Simulation summary

Crystal & Space group & System & experiment & Functional & Remark & Result \\
\hline
ZrMo2 & I41/amd & neutral V_Zr, in-plane strain: -0.8% biaxial, plane: (001), cell size: 24 atoms, μ_Zr at the Zr-rich limit & - & GGA-PBEsol & - & formation energy E_f 5.60 eV \\
ilmenite-type LiTaO3 & - & W_Ta, doped with 12.5% tungsten & undoped LiTaO3 (R3c): band gap = 4.7 eV & HSE06@PBE & - & calculated widest DOS gap near the Fermi level E_F 4.029 eV; calculated gap between the highest occupied and lowest unoccupied levels 1.557 eV; total magnetic moment per cell 1 μB; highest spin magnetic moment among all atomic sites 0.607 μB \\
MnTe2(001) surface & Pa-3 & 9.6 Å thin film & - & GGA-PBE & - & mean distance to the closest neighbouring atom 2.705 Å; film thickness measured between the outermost atomic centers 8.626 Å; shortest nearest-neighbor distance 2.684 Å \\
CaGe & - & (001)-oriented slab, thickness ≈ 8 Å, Sc substituted for the outermost Ca & - & LDA & doubtful & DOS within ~0.2 eV of E_F 0.430 states/eV per atom \\
ordered Mg2Si0.75Ge0.25 & Pm-3m & - & - & GGA-PBE & - & enthalpy of formation -0.19 eV/atom \\
ordered Ba0.5Sr0.5Cd2P2 & P-1 & Se_P (site 1 of 2), substitution level 1/12 & - & GGA-PBE & - & calculated widest DOS gap near the Fermi level E_F 0.568 eV; calculated gap between the highest occupied and lowest unoccupied levels 0.000 eV \\
Al5GaN4AsP & P3 & - & - & LDA & - & reciprocal of the direction-averaged inverse hole effective mass 0.527 mₑ; energy relative to the composition-weighted average of Al5GaN4As2 and Al5GaN4P2 in their P31m forms -0.463 meV atom⁻¹ \\
TiMo3CN3 & P3m1 & - & - & GGA-PBE & - & DOS within ~0.4 eV of E_F 0.333 states/eV per atom \\
BiInS3 & P21/m & (010) surface, 3.9 Å film & BiInS3 (Pnma): band gap = 1.3 eV (film, 500 nm, optical absorption) & HSE06@PBE & - & calculated E_g^dir 3.098 eV \\
SnO & Pmn21 & sheet, 2 layers & SnO (P4/nmm): ionisation energy = 4.65 eV (film, p-type, measured in air, photoelectron spectroscopy in air) & SCAN & - & ionization potential (IP) 5.47 eV \\
CaMgS2(11-20) surface & R-3m & 3.8 Å thin film & - & PET-MAD-S 1.6 (machine-learned potential) & - & surface energy 0.75 J m⁻² \\
Sc2InN3 & P4/mmm & - & - & r²SCAN & - & volume 11.8 Å³ per atom \\
Mo2ReS3Se3 & Cm & - & - & vdW-DF2 & - & DOS within ~0.2 eV of E_F 0.574 states/eV per atom \\
AuIn2 & Fm-3m & (111) surface, 7.5 Å film & - & GGA-PBEsol & - & work function 3.97 eV \\
w-InN & - & neutral V_N, In-rich case, periodic cell with 36 atoms & - & r²SCAN & - & formation energy E_f 1.63 eV \\
InGaAlP3 & P3m1 & neutral Al_Ga (site 1 of 2), 36-atom supercell, elemental reference states & - & PBE+D3(BJ) & doubtful: it includes the strain energy of another functional's geometry & formation energy E_f -0.39 eV \\